First-principles data

| compound | space group | system | theory | remark | cell volume per atom [Å^3/atom] | experimental value |
|---|---|---|---|---|---|---|
| TiO2 | No. 194 | - | GGA-PBEsol | - | 24.2 | TiO2 (P42/mnm): volume 10.41 Å³/atom (diffraction) |
| Ti3VAu2 | Cm | - | HSE06 hybrid DFT | - | 16.2 | - |
| La2AsN | No. 123 | uniaxial strain ∥ [110]: +2.4% | PBEsol+D3 | - | 23.8 | - |
| PdCoNi2Si8 | R-3m | at 6 GPa | GGA-PBEsol | - | 13.1 | - |
| tetragonal perovskite SrSnO3 | - | biaxial ε∥ = -3%, (001) plane | N12 | - | 12.6 | unstrained SrSnO3 (Pnma): volume 13.13 Å³/atom (diffraction) |
| Mg2Sc6O | Fm-3m | at 6 GPa | r2SCAN meta-GGA | - | 19.3 | - |
| CsMg4SbBi2 | No. 123 | - | HSE06 hybrid DFT | - | 33.2 | - |
| Ba2ReNiO6 | No. 225 | - | r2SCAN meta-GGA | doubtful | 13.0 | - |